First-principles data

compound, symmetry, system, method, remark, result, measured
Ag2Rb2Se4Ti, No. 21, -, GGA-PBEsol, -, m_e* 0.79 mₑ, -
ordered Ga0.4In0.6N, No. 12, -, HSE, -, calculated minimum direct band gap 2.191 eV, -
AsAu3BiNa2Rb, No. 160, -, DFT-LDA, -, formation enthalpy -0.3 eV/atom, -
Al4CoCu3Ta4, No. 38, -, r²SCAN, -, a-axis lattice constant 8.018 Å; b-axis length 5.016 Å; lattice constant c 8.478 Å; volumetric mass density 10.53 g/cm^3; mean distance to the closest neighbouring atom 2.536 Å; shortest Co nearest-neighbour distance 2.378 Å, -
ordered In0.5Al0.5As, No. 156, -, PET-OMAD-S (machine-learned potential), without LO-TO splitting, ω_max(Γ) 335 cm^-1, -
CeP5, No. 11, -, GGA-PBEsol, -, cell volume per atom 18 Å³/atom, -
BaO9Sr2Ti3, No. 164, "+2.4% strain along [11-20], no Poisson relaxation", GGA-PBEsol, doubtful: the result may have an error that comes from the set-up or the analysis, directionally averaged hole effective mass (harmonic mean) 1.189 mₑ, -
Sc3FeO6, Cmc21, -, LAK, not the ground state; doubtful: it includes the strain energy of another functional's geometry, formation enthalpy -3.3 eV/atom, -
Ba2NiO6U, No. 225, -, GGA-PBEsol, -, incompressibility 129 GPa, -
NiAgIn2, P21/m, -, GGA-PBEsol, -, formation enthalpy 0.0 eV/atom, -
VRh, P4/mmm, at 9 GPa, PET-OMAD-S (machine-learned potential), -, cell volume per atom 13 Å³/atom, VRh (P4/mmm) at ambient pressure: volume = 13.58 Å³/atom (diffraction)
AlNi2V, No. 123, (001) in-plane biaxial strain of +2%, r2SCAN+rVV10, -, density of states within about 0.2 eV of the Fermi energy 0.903 states/eV per atom; mean Fermi velocity ⟨v_F⟩ 3.323 10⁵ m/s; energy difference ΔE with respect to the unstrained lattice 4.605 meV/atom; mean in-plane stress σ_∥ (positive = tensile) 3.472 GPa, -